First-principles data

Compound	Symmetry	System	Method	Remark	Result	measured
LiZn2AlSe4	I-4	-	r2SCAN	-	arithmetic mean of the Voigt and Reuss shear moduli 25.29 GPa; VRH Young's modulus 65.58 GPa; single-crystal elastic constant C11 74.66 GPa; single-crystal elastic constant C12 43.81 GPa; single-crystal elastic constant C13 42.67 GPa	-
tetragonal CuVAl	I4mm, tetragonal	-	optB88-vdW	-	near-Fermi-level density of states (DOS, window half-width ≈ 0.2 eV) 0.544 states/eV per atom; ⟨vF⟩ 3.295 10⁵ m/s	-
cubic MnGa4	Im-3m, cubic	-1% biaxial strain in the (110) plane	LDA	not the ground state	net spin moment 0.04 Bohr magnetons per atom	-
HgCrF6	R-3	-	PBEsol	-	near-Fermi-level density of states (DOS, window half-width ≈ 0.2 eV) 0.809 states/eV per atom; spin polarization near EF 100 %; maximum spin magnetic moment on a single atom 1.899 Bohr magnetons	-
full-Heusler Co2FeGe	-	-	PBEsol	-	compression modulus 210 GPa	-
NiPd5Cd2	I4/mmm	-	SevenNet-l3i5 (machine-learned potential)	-	atomic volume 16.0 A^3/atom	-
orthorhombic Rb2CdSi	Cmcm, orthorhombic	-	SevenNet-l3i5 (machine-learned potential)	-	atomic volume 38.3 A^3/atom	-
rhombohedral CdFe3O4	R-3m, rhombohedral	-	PBEsol	-	maximum spin magnetic moment on a single atom 3.316 Bohr magnetons; near-Fermi-level density of states (DOS, window half-width ≈ 0.4 eV) 0.846 states/eV per atom	-
cubic Fe6PtPd	Fm-3m, cubic	-	MACE-MPA-0 (machine-learned potential)	without LO-TO splitting	top zone-centre optical mode 227 cm^-1	-
cubic NiCu	Pm-3m, cubic	on the lattice of IrCu	r2SCAN	-	⟨dNN⟩ 2.558 Å; average Ni-site bond length (8 nearest neighbors) 2.558 Å	-
hexagonal ScV2	P6/mmm, hexagonal	+2% biaxial strain in the (0001) plane	r2SCAN	-	near-Fermi-level density of states (DOS, window half-width ≈ 0.2 eV) 0.800 states/eV per atom; ⟨vF⟩ 3.220 10⁵ m/s; mean in-plane normal stress in the tension-positive convention 4.842 GPa	-
monoclinic ordered Y2Se0.5Te2.5	C2/m, monoclinic	-	PBEsol	-	near-Fermi-level density of states (DOS, window half-width ≈ 0.2 eV) 0.178 states/eV per atom	-
tetragonal InFeRh4Al2	P4/mmm, tetragonal	-	MACE-MPA-0 (machine-learned potential)	not the ground state	single-crystal elastic constant C44 99.98 GPa; VRH Poisson's ratio 0.326; polycrystalline P-wave velocity 5.652 km/s; isotropic aggregate VS 2.870 km/s; θD from the mean sound velocity 393.2 K	-
MnVSe3	P21/m	-	LDA	-	net spin moment 0.00 Bohr magnetons per atom	-
Rb5RhSeO2	P4/mmm	-	PBEsol	-	net spin moment 0.22 Bohr magnetons per atom	-
Hf2NbAl	Cmcm	-	HSE06	-	near-Fermi-level density of states (DOS, window half-width ≈ 0.2 eV) 0.551 states/eV per atom	-
hexagonal Co3Ni	P-6m2, hexagonal	+0.5% biaxial strain in the (0001) plane	r2SCAN-L	-	near-Fermi-level density of states (DOS, window half-width ≈ 0.2 eV) 0.896 states/eV per atom; ⟨vF⟩ 3.185 10⁵ m/s; spin polarization near EF -68.62 %; maximum spin magnetic moment on a single atom 1.730 Bohr magnetons; ΔE vs. the undeformed cell 0.426 meV/atom; mean in-plane normal stress in the tension-positive convention 2.249 GPa	-
rhombohedral FeZnPb2O6	R3, rhombohedral	-	r2SCAN	-	near-Fermi-level density of states (DOS, window half-width ≈ 0.2 eV) 0.181 states/eV per atom; spin polarization near EF -82.47 %; maximum spin magnetic moment on a single atom 3.977 Bohr magnetons	-
monoclinic SnMoS4	Cm, monoclinic	-	r2SCAN+rVV10	-	formation energy from the elements -0.57 eV atom⁻¹	-
In2Te	Cmcm	at 4 GPa	rev-vdW-DF2	-	atomic volume 28.6 A^3/atom	-
orthorhombic Ni2In	Pnma, orthorhombic	+1% uniaxial strain along [001]	r2SCAN	-	atomic volume 13.6 A^3/atom	unstrained Ni2In (P63/mmc): volume = 12.97 Å³/atom (diffraction)
SrNbNO2	Ima2	-	HSE06	-	atomic volume 13.3 A^3/atom	-
zinc-blende BeS	F-43m	-1.5% biaxial strain in the (111) plane	HSE06	-	me* 0.35 m_0	-
monoclinic PbMg5Se6	C2/m, monoclinic	-	MACE-MPA-0 (machine-learned potential)	-	lowest ω_opt(Γ) (< 0 if imaginary) 62.56 cm^-1	-